DFT results

We ran DFT-r2SCAN on HgAlSe [P-6m2] and found that its length of lattice vector a is 3.721 angstrom, its c-axis lattice parameter is 14.07 angstrom, its density ρ is 6.034 g cm⁻³ and its average nearest-neighbor distance ⟨dNN⟩ is 2.684 angstrom.

When orthorhombic La4O4TeS [Cmmm, no. 65] ((100) plane strained biaxially by -0.8%) is calculated with DFT-r2SCAN, the length of lattice vector a is 5.765 angstrom, the b-axis length is 12.80 angstrom, the c-axis lattice parameter is 5.691 angstrom, the density ρ is 6.161 g cm⁻³, the average nearest-neighbor distance ⟨dNN⟩ is 2.586 angstrom and the shortest bond length from La to its first coordination sphere is 2.366 angstrom.

We ran DFT-r2SCAN on Cs2NaInI4 [P2/m] (+3% biaxial strain in the (001) plane) and found that its length of lattice vector a is 9.148 angstrom, its b-axis length is 5.238 angstrom, its c-axis lattice parameter is 8.706 angstrom, its density ρ is 3.861 g cm⁻³, its average nearest-neighbor distance ⟨dNN⟩ is 3.537 angstrom and its shortest bond length from In to its first coordination sphere is 3.544 angstrom.

When tetragonal SrRuO3 [I4/mcm, no. 140] ((110) plane strained biaxially by +1%) is calculated with DFT-r2SCAN, the length of lattice vector a is 5.526 angstrom, the c-axis lattice parameter is 8.056 angstrom, the density ρ is 6.392 g cm⁻³, the average nearest-neighbor distance ⟨dNN⟩ is 2.105 angstrom, the shortest bond length from O to its first coordination sphere is 1.971 angstrom and the longest O bond length in the first coordination shell is 2.014 angstrom. Measurements on unstrained SrRuO3 (orthorhombic, Pnma) find a density of 6.484 g/cm³.

When tetragonal Si3CGe2 [I-4m2, no. 119] (under uniaxial strain of -3.6% in the [110] direction) is calculated with DFT-r2SCAN, the length of lattice vector a is 3.577 angstrom, the c-axis lattice parameter is 15.77 angstrom, the density ρ is 3.980 g cm⁻³, the average nearest-neighbor distance ⟨dNN⟩ is 2.179 angstrom, the shortest bond length from C to its first coordination sphere is 2.047 angstrom and the longest C bond length in the first coordination shell is 2.047 angstrom.

We ran DFT-r2SCAN on tetragonal SrIrCoB2 [I-4m2, no. 119] and found that its length of lattice vector a is 3.765 angstrom, its c-axis lattice parameter is 10.65 angstrom, its density ρ is 7.932 g cm⁻³ and its average nearest-neighbor distance ⟨dNN⟩ is 2.285 angstrom.

When hexagonal CrN2 [P63/mmc, no. 194] is calculated with DFT-r2SCAN, the length of lattice vector a is 2.714 angstrom, the c-axis lattice parameter is 7.320 angstrom, the density ρ is 5.691 g cm⁻³ and the average nearest-neighbor distance ⟨dNN⟩ is 1.540 angstrom. In experiments on it, a = 2.747, c = 7.367 Å (synchrotron X-ray diffraction at 0.1 MPa).

When β-BeO (at a pressure of 2.5 GPa) is calculated with DFT-r2SCAN, the length of lattice vector a is 4.592 angstrom, the c-axis lattice parameter is 2.677 angstrom, the density ρ is 2.943 g cm⁻³, the average nearest-neighbor distance ⟨dNN⟩ is 1.608 angstrom, the shortest bond length from Be to its first coordination sphere is 1.608 angstrom and the longest Be bond length in the first coordination shell is 1.667 angstrom. Measurements on BeO (β, P42/mnm) at ambient pressure find a = 4.75, c = 2.74 Å (high-temperature phase, prepared at 2100 C, X-ray diffraction). Measurements on BeO (β, tetragonal, P42/mnm) at ambient pressure find a density of 2.69 g/cm³ (theoretical density, high-temperature phase).

When MgMnGe [P4/nmm] is calculated with DFT-r2SCAN, the length of lattice vector a is 4.020 angstrom, the c-axis lattice parameter is 6.526 angstrom, the density ρ is 4.783 g cm⁻³, the average nearest-neighbor distance ⟨dNN⟩ is 2.625 angstrom and the average distance from Ge to its 4 nearest neighbors is 2.568 angstrom. Measurements on it find a = 3.949 Å (powder, neutron diffraction at low temperature).

When Ge3Si [P-4m2] (+3% uniaxial strain along [001]) is calculated with DFT-r2SCAN, the length of lattice vector a is 3.938 angstrom, the c-axis lattice parameter is 5.771 angstrom, the density ρ is 4.565 g cm⁻³, the average nearest-neighbor distance ⟨dNN⟩ is 2.431 angstrom, the shortest bond length from Si to its first coordination sphere is 2.422 angstrom and the longest Si bond length in the first coordination shell is 2.422 angstrom.

We ran DFT-r2SCAN on CdS [P42/mnm] (-1.2% uniaxial strain along [110]) and found that its length of lattice vector a is 7.097 angstrom, its c-axis lattice parameter is 4.216 angstrom, its density ρ is 4.519 g cm⁻³, its average nearest-neighbor distance ⟨dNN⟩ is 2.514 angstrom, its shortest bond length from S to its first coordination sphere is 2.511 angstrom and its longest S bond length in the first coordination shell is 2.581 angstrom. Measurements on unstrained CdS (P63mc) find a density of 4.82 g/cm³ (300 K).

When ZrS [P4/nmm] (+0.8% biaxial strain in the (110) plane) is calculated with DFT-r2SCAN, the length of lattice vector a is 3.610 angstrom, the c-axis lattice parameter is 5.599 angstrom, the density ρ is 5.610 g cm⁻³, the average nearest-neighbor distance ⟨dNN⟩ is 2.618 angstrom, the shortest bond length from Zr to its first coordination sphere is 2.618 angstrom and the longest Zr bond length in the first coordination shell is 2.904 angstrom. In the lab, unstrained ZrS (tetragonal, P4/nmm) shows a = 3.55, c = 6.31 Å.

We ran r2SCAN+D3(BJ) on SiC [Cmmm] (at 4 GPa) and found that its length of lattice vector a is 3.699 angstrom, its b-axis length is 9.591 angstrom, its c-axis lattice parameter is 3.119 angstrom, its density ρ is 2.407 g cm⁻³, its average nearest-neighbor distance ⟨dNN⟩ is 1.611 angstrom and its shortest bond length from C to its first coordination sphere is 1.366 angstrom. In the lab, SiC (4-layer polytype, P63mc) at ambient pressure shows a density of 3.21 g/cm³ (ceramic, sintered, mixed 4H/6H, powder with 0.6 wt% O).

We ran DFT-r2SCAN on rhombohedral ordered Mg0.5Zn0.5O [R3m, no. 160] (under uniaxial strain of -3% in the [11-20] direction) and found that its length of lattice vector a is 3.241 angstrom, its c-axis lattice parameter is 15.80 angstrom, its density ρ is 4.319 g cm⁻³, its average nearest-neighbor distance ⟨dNN⟩ is 1.960 angstrom, its shortest bond length from Zn to its first coordination sphere is 1.971 angstrom and its longest Zn bond length in the first coordination shell is 1.980 angstrom.

We ran DFT-r2SCAN on tetragonal Ta5Cr [P4/mmm, no. 123] and found that its length of lattice vector a is 3.208 angstrom, its c-axis lattice parameter is 9.880 angstrom, its density ρ is 15.62 g cm⁻³ and its average nearest-neighbor distance ⟨dNN⟩ is 2.771 angstrom.

We ran DFT-r2SCAN on tetragonal Ti3Cu4 [I4/mmm, no. 139] and found that its length of lattice vector a is 3.114 angstrom, its c-axis lattice parameter is 19.78 angstrom, its density ρ is 6.887 g cm⁻³ and its average nearest-neighbor distance ⟨dNN⟩ is 2.574 angstrom. In experiments on it, a = 3.13, c = 19.94 Å (tetragonal).

We ran DFT-r2SCAN on orthorhombic RhAs [Pnma, no. 62] and found that its length of lattice vector a is 5.676 angstrom, its b-axis length is 3.612 angstrom, its c-axis lattice parameter is 6.091 angstrom, its density ρ is 9.459 g cm⁻³, its average nearest-neighbor distance ⟨dNN⟩ is 2.426 angstrom and its average distance from Rh to its 10 nearest neighbors is 2.704 angstrom. When it is measured, a = 5.62, b = 3.58, c = 6 Å (diffraction, on the paper's own axes) and the density is 9.72 g/cm³ (cherepanovite, natural mineral with minor Ru, Pt, Ni, calculated from X-ray cell).

We ran DFT-r2SCAN on monoclinic CuNiO2 [C2/m, no. 12] and found that its length of lattice vector a is 5.048 angstrom, its b-axis length is 2.914 angstrom, its c-axis lattice parameter is 5.857 angstrom, its density ρ is 6.207 g cm⁻³, its average nearest-neighbor distance ⟨dNN⟩ is 1.844 angstrom and its average distance from Ni to its 6 nearest neighbors is 1.957 angstrom.

When MgCdZnO3 [P3m1] (+1.5% uniaxial strain along [1-100]) is calculated with DFT-r2SCAN, the length of lattice vector a is 3.349 angstrom, the c-axis lattice parameter is 8.323 angstrom, the density ρ is 5.198 g cm⁻³, the average nearest-neighbor distance ⟨dNN⟩ is 1.998 angstrom, the shortest bond length from O to its first coordination sphere is 1.942 angstrom and the longest O bond length in the first coordination shell is 2.205 angstrom.

We ran DFT-r2SCAN on B4PAs2Sb [R3m] and found that its length of lattice vector a is 3.426 angstrom, its c-axis lattice parameter is 33.65 angstrom, its density ρ is 5.037 g cm⁻³ and its average nearest-neighbor distance ⟨dNN⟩ is 2.052 angstrom.

When cubic PtSi2 [Fm-3m, no. 225] is calculated with DFT-r2SCAN, the length of lattice vector a is 5.764 angstrom, the density ρ is 8.716 g cm⁻³, the average nearest-neighbor distance ⟨dNN⟩ is 2.496 angstrom and the average distance from Pt to its 8 nearest neighbors is 2.496 angstrom.

When orthorhombic AlCoRhNi [Pmmm, no. 47] is calculated with DFT-PBEsol, the length of lattice vector a is 3.523 angstrom, the b-axis length is 3.627 angstrom, the c-axis lattice parameter is 3.734 angstrom, the density ρ is 8.616 g cm⁻³ and the average nearest-neighbor distance ⟨dNN⟩ is 2.528 angstrom.

When orthorhombic BeSiN2 [Pna21, no. 33] (at a pressure of 2.5 GPa) is calculated with DFT-r2SCAN, the length of lattice vector a is 4.954 angstrom, the b-axis length is 5.721 angstrom, the c-axis lattice parameter is 4.657 angstrom, the density ρ is 3.277 g cm⁻³, the average nearest-neighbor distance ⟨dNN⟩ is 1.737 angstrom and the shortest bond length from Be to its first coordination sphere is 1.753 angstrom. As measured, BeSiN2 (Pna21) has a = 2.869, c = 4.668 Å (mean value; basic cell, superstructure ignored, on the paper's own axes). As measured, BeSiN2 (Pna21) at ambient pressure has a density of 3.24 g/cm³ (298 K, X-ray).

We ran r2SCAN+D3(BJ) on triclinic CuC2NH2Br [P-1, no. 2] ((010) plane strained biaxially by -2.4%) and found that its length of lattice vector a is 3.695 angstrom, its b-axis length is 7.138 angstrom, its c-axis lattice parameter is 7.549 angstrom, its density ρ is 3.320 g cm⁻³, its average nearest-neighbor distance ⟨dNN⟩ is 1.444 angstrom and its shortest bond length from H to its first coordination sphere is 1.082 angstrom. In the lab, CuC2NH2Br (P-1) shows a = 3.901, b = 6.928, c = 7.731 Å (120 K, X-ray diffraction, on the paper's own axes).